Calculated properties

SevenNet-0 (machine-learned potential) predicts that ordered Mg0.25Zn0.75S in Pmm2 (+2% (001) biaxial strain) has a mean atomic volume of 21.3 Å3/atom.
DFT-PBE predicts that SbGaP2 in P3m1 has a crystallographic density Dx of 4.046 g/cc, a mean nearest-neighbour (NN) spacing of 2.472 angstrom, a lattice constant a of 3.866 angstrom, a c-axis lattice parameter of 16.07 angstrom and a mean distance between the antimony site and the 4 closest atoms of 2.826 angstrom.
r2SCAN+rVV10 predicts that MoNbTi2O8 in C2/m (remark: doubtful) has a mean atomic volume of 11.1 Å3/atom.
PET-OMAD-S (machine-learned potential) gives Y2Al2GeSi in C2/m (+3% biaxial strain in the (100) plane, other dimensions held) a strain energy per atom of 23.03 meV atom⁻¹ and an average in-plane stress (tensile positive) of 5.769 GPa.
DFT-PBE gives MgNiZn in Imma (-1.5% [100] uniaxial strain) an electronic DOS in a window of about ±0.2 eV centered on the Fermi energy of 0.432 states/eV per atom.
MS2 predicts that ScYO3 in P3m1 has a calculated bandgap of 4.02 eV. As measured, ScYO3 (phase not stated) has a band gap of 5.8 eV (film, co-sputtered on Ge).
PET-MAD-S 1.6 (machine-learned potential) predicts that InGa2Bi3 in P3m1 has a lowest Γ-point phonon frequency excluding acoustic modes (imaginary reported as negative) of 29.89 1/cm.
DFT-r2SCAN gives CdSbBiS in P4/nmm (at 3 GPa) an electronic DOS in a window of about ±0.2 eV centered on the Fermi energy of 0.131 states/eV per atom.
HSE06@PBE gives ordered WS1.75Se0.25 in P3m1 (-3% [11-20] uniaxial strain) a calculated minimum direct energy gap of 2.044 eV.
DFT-PBE gives ordered Cd0.25Hg0.25Zn0.5S in Cm (-2.4% (010) biaxial strain) a calculated bandgap of 0.87 eV.
HSE06@PBE predicts that SnSi2O6 in C222 has a calculated minimum direct energy gap of 5.208 eV.
DFT-PBE predicts that PdFe in Pm-3m (remark: not the ground state) has a total magnetic moment per atom of 1.72 μ_B/atom. Experiment gives Fe0.5Pd0.5 (alloy, Fm-3m) a saturation moment per atom of 1.604 μB.
RPBE gives B2 CoTi in Pm-3m a total magnetic moment per atom of 0.44 μ_B/atom.
DFT-PBE predicts that rhombohedral Sb (-2.4% [0001] uniaxial strain) (remark: doubtful) has a c-axis lattice parameter of 11.18 angstrom. Measurements on unstrained Sb (A7, R-3m) find c = 11.24 Å.
DFT-PBE predicts that LaScAl2O6 in Imm2 (+1.5% [001] uniaxial strain) has a strain energy per atom of 2.148 meV atom⁻¹ and a uniaxial stress (+ tensile, − compressive) of 4.543 GPa.
DFT-PBE gives Pt6Ge2Si in P-62m (+2% [1-100] uniaxial strain) a mean atomic volume of 15.6 Å3/atom.
AM05 predicts that BaYO3 in Imma has an electronic DOS in a window of about ±0.2 eV centered on the Fermi energy of 1.358 states/eV per atom, a modulus of rigidity (Hill average) of 39.81 GPa, an E_Hill of 105.2 GPa, a νH of 0.321, a longitudinal sound speed in the polycrystalline material of 5.260 km s⁻¹ and an isotropic aggregate VS of 2.698 km s⁻¹.
DFT (LDA) gives Ni3Ge2 in P-6m2 an electronic DOS in a window of about ±0.2 eV centered on the Fermi energy of 0.466 states/eV per atom.
DFT-PBE predicts that Tl3Al in P-6m2 (remark: doubtful) has an electronic DOS in a window of about ±0.2 eV centered on the Fermi energy of 0.386 states/eV per atom and a mean Fermi speed of 8.136 10⁵ m/s.
HSEsol predicts that a sheet of TiS3 has an E_vac − E_CBM of 4.77 eV.
rVV10 predicts that ordered MoS0.5Se1.5 in P-3m1 (+1.5% (0001) biaxial strain) (remark: doubtful) has a conduction-band effective mass of 0.73 m_0.
PET-MAD-S 1.6 (machine-learned potential) gives VWO5 in I4mm a mean atomic volume of 16.5 Å3/atom.
PET-MAD-S 1.6 (machine-learned potential) predicts that ordered BaCl0.4Br1.6 in P4/n (remark: without LO-TO splitting) has an ω_max(Γ) of 181 1/cm.
DFT-PBE gives CSi9 in Cm an electronic DOS in a window of about ±0.2 eV centered on the Fermi energy of 0.038 states/eV per atom.